Simulation summary

When ordered Ge₀.₅Si₀.₅O₂ (Cmmm) (+3% uniaxial strain along [010]) is calculated with PBE, the strain energy Es is 9.436 meV atom⁻¹ and the tension-positive uniaxial stress is 11.18 GPa.
When Ga₆N₅P (Cm) (+1% biaxial strain in the (001) plane) is calculated with PET-MAD-S 1.6 (machine-learned potential), the V/N is 13 Å³ per atom.
We ran PBE+D3(BJ) on tungsten triselenide (P4/ncc) and found that its conduction-band effective mass is 0.33 mₑ.
We ran PBE+D3(BJ) on Sb2S3 (Pnma) (-1.5% uniaxial strain along [010]) (remark: without LO-TO splitting) and found that its highest phonon wavenumber at q = 0 (without LO–TO splitting) is 327 cm⁻¹.
When Dy₃CrPt₂Sb₃ (I4₁md) is calculated with PBE, the V/N is 24 Å³ per atom.
When MgPd₅P (P4/mmm) is calculated with PBE (remark: doubtful: it includes the strain energy of another functional's geometry), the enthalpy of formation is -0.6 eV atom⁻¹.
When InAlO3 (R3) is calculated with SevenNet-0 (machine-learned potential) (remark: without LO-TO splitting), the highest phonon wavenumber at q = 0 (without LO–TO splitting) is 648 cm⁻¹.
When TiSiC₂ (P3m1) (+2.4% biaxial strain in the (0001) plane) is calculated with PBE, the static k value is 19.
We ran revPBE+D3(BJ) on GaAl₂Br₉ (P-3m1) and found that its computed E_gap is 0.0 eV.
When MgSiO3 (Pbca) is measured, the volume is 10.41 Å³/atom (diffraction). When magnesium metasilicate (Cm) is calculated with MACE-MPA-0 (machine-learned potential), the V/N is 11 Å³ per atom.
When MgCd₂PbO₄ (Amm2) is calculated with MACE-MPA-0 (machine-learned potential), the lowest optical phonon frequency at Γ (imaginary shown as negative) is -27.87 cm⁻¹.
When unstrained WS2 (3R, R3m) is measured, the electronic permittivity is 6.8 (along c, 77 K, derived from reflectance at 0.83 um, liquid-nitrogen temperature). When tungsten(IV) sulfide (P6₃/mmc) (+0.5% biaxial strain in the (0001) plane) is calculated with PBE+D3(BJ), the lowest optical phonon frequency at Γ (imaginary shown as negative) is 29.63 cm⁻¹ and the one-third of the trace of the high-frequency dielectric tensor is 11.66.
When CSi₇ (I-42m) is calculated with r2SCAN, the GH is 85.09 GPa, the VRH-averaged elastic modulus E is 205.5 GPa, the C11 is 201.9 GPa, the C12 is 74.11 GPa and the C13 is 75.25 GPa.
We ran PBE+U on Co₅Al₃O₉F (Pm) and found that its computed lowest unoccupied minus highest occupied band energy on the Brillouin-zone sampling grid (can exceed the band gap, 0 if smaller than 0.1 eV) is 1.52 eV.
We ran PBE on Ca₂CuSbO₄ (P4/mmm) and found that its enthalpy of formation is -1.7 eV atom⁻¹.
When CdMgSn₂O₆ (R3) is calculated with MACE-MPA-0 (machine-learned potential), the V/N is 13 Å³ per atom.
We ran PET-MAD-S 1.6 (machine-learned potential) on In8SeSTe6 (Cmm2) (at 1.5 GPa) and found that its V/N is 30 Å³ per atom.
We ran PBEsol on CoNi2B3 (Cmcm) and found that its V/N is 8 Å³ per atom.
When Ag₃MnAs₂O₈ (C2/c) is calculated with r2SCAN, the largest local magnetic moment (spin contribution) is 3.780 Bohr magnetons.
When HfMoN2 (P4/mmm) is calculated with MS2 (remark: doubtful: it includes the strain energy of another functional's geometry), the enthalpy of formation is -1.0 eV atom⁻¹.
When ScGa₂AlN₄ (P-42m) (at 12 GPa) is calculated with GW (G0W0 from PBE), the computed lowest direct bandgap is 4.491 eV.
We ran rigid-ion Morse (force field) on magnesium zirconium trioxide (Cm) (-2.4% biaxial strain in the (001) plane) and found that its strain energy Es is 12.21 meV atom⁻¹ and its mean in-plane stress σ∥ (positive = tensile) is -6.831 GPa.
We ran CHGNet 0.3.0 (machine-learned potential) on AgNi (P4/mmm) (-2.4% uniaxial strain along [001]) and found that its V/N is 14 Å³ per atom.
We ran r2SCAN on a freestanding sheet of AlIn₄GaTe₃Se₃ (+0.75% biaxial strain in its plane) and found that its computed lowest direct bandgap is 1.867 eV.
When Co₂HfSi₂ (I4/mmm) (at 12 GPa) is calculated with PBEsol, the electronic density of states near the Fermi level (within about 0.2 eV) is 0.450 states/eV per atom.
We ran rSCAN on Sn₄TaGe₃ (P3m1) and found that its electronic density of states near the Fermi level (within about 0.2 eV) is 0.562 states/eV per atom.
When Hf₅Co₄Ni (P4/mmm) (+2% biaxial strain in the (001) plane) is calculated with PET-OMat-S (machine-learned potential), the strain energy Es is 8.230 meV atom⁻¹ and the mean in-plane stress σ∥ (positive = tensile) is 4.142 GPa.
In the lab, LiBr (Fm-3m) shows a Poisson's ratio of 0.256 (298 K, isotropic value quoted from compiled elastic data) and a longitudinal speed of sound of 3.621 km/s (isotropic speed). In the lab, LiBr (NaCl structure, Fm-3m) shows a shear modulus of 15.02 GPa (polycrystal, 298 K, Voigt-Reuss-Hill average of single-crystal constants, from single-crystal elastic constants) and a Young's modulus of 37.67 GPa (polycrystal, 298 K, Voigt-Reuss-Hill average of single-crystal constants, from single-crystal elastic constants). When LiBr (P63/mmc) is calculated with PBE+D3(BJ), the GH is 21.34 GPa, the VRH-averaged elastic modulus E is 52.32 GPa, the E − E_rocksalt is 13.15 meV atom⁻¹, the Voigt-Reuss-Hill Poisson ratio ν_VRH is 0.226 and the longitudinal wave velocity of the polycrystalline aggregate is 4.063 km s⁻¹.
We ran MACE-MPA-0 (machine-learned potential) on CoZnO₂ (P-4m2) and found that its V/N is 12 Å³ per atom.
When SnGeSSe (Pm) (-2% biaxial strain in the (001) plane) is calculated with rev-vdW-DF2, the lattice parameter along the a axis is 8.660 Å, the unit cell dimension b is 3.864 Å, the cell parameter along the c axis is 11.23 Å, the density ρ is 5.346 g/cc, the average nearest-neighbor distance ⟨dNN⟩ is 2.579 Å and the minimum distance from Se to its nearest neighbors is 2.584 Å.
When cupric tungstate (P-1) (+1% uniaxial strain along [010], other dimensions held) is calculated with MACE-MPA-0 (machine-learned potential), the strain energy Es is 0.809 meV atom⁻¹ and the tension-positive uniaxial stress is 2.170 GPa.
We ran TASK on In₂GaP₃ (I-4m2) (-2% biaxial strain in the (110) plane) and found that its harmonic average of the effective mass of holes over crystal directions is 0.237 mₑ.